{"formula": "BaAl2", "sg": "Imma", "xc": "GGA-PBE", "volume [Å³ per atom]": 27.2}
{"formula": "triclinic Cl8O4W3", "sg": "P1, #1", "xc": "r²SCAN+rVV10", "volume [Å³ per atom]": 22.1}
{"formula": "monoclinic Mn2NaO4", "sg": "C2/c, #15", "xc": "r²SCAN", "volume [Å³ per atom]": 11.0}
{"formula": "tetragonal CoN2Sr2", "sg": "I4/mmm, #139", "xc": "r²SCAN+rVV10", "volume [Å³ per atom]": 18.3}
{"formula": "K2TiF6", "sg": "Fm-3m", "xc": "r²SCAN", "volume [Å³ per atom]": 15.6, "expt.": "K2TiF6 (P-3m1): volume = 14.63 Å³/atom (diffraction)"}
{"formula": "monoclinic BiBrCaO2", "sg": "P21/m, #11", "xc": "vdW-DF3-opt2", "volume [Å³ per atom]": 20.9}
{"formula": "tetragonal CsGaTe2", "sg": "I-42d, #122", "xc": "r²SCAN", "volume [Å³ per atom]": 40.1, "expt.": "CsGaTe2 (C2/c): volume = 38.40 Å³/atom (diffraction)"}
{"formula": "cubic RhTeY", "sg": "F-43m, #216", "xc": "r²SCAN", "volume [Å³ per atom]": 22.9}
{"formula": "orthorhombic EuGa2", "sg": "Immm, #71", "xc": "r²SCAN", "volume [Å³ per atom]": 22.4, "expt.": "EuGa2 (Imma): volume = 22.42 Å³/atom (diffraction)"}
{"formula": "hexagonal CoNaO4Ti", "sg": "P-6, #174", "xc": "r²SCAN", "volume [Å³ per atom]": 9.7}
{"formula": "monoclinic Br9Na3W2", "sg": "Cm, #8", "xc": "r²SCAN+rVV10", "volume [Å³ per atom]": 27.7}
{"formula": "monoclinic O12Pb2Th5", "sg": "C2/m, #12", "xc": "r²SCAN", "volume [Å³ per atom]": 16.4}
{"formula": "rhombohedral Br3H4NSi", "sg": "R3c, #161", "xc": "r²SCAN+D4", "volume [Å³ per atom]": 19.5}
{"formula": "tetragonal KOH·2H2O", "sg": "P42mc, #105", "xc": "r²SCAN+rVV10", "volume [Å³ per atom]": 8.5}
{"formula": "K2Na3LiBi2", "sg": "Pn-3m", "xc": "GGA-PBE", "volume [Å³ per atom]": 30.1}
{"formula": "SBr2", "sg": "Cc", "xc": "rev-vdW-DF2", "volume [Å³ per atom]": 29.4}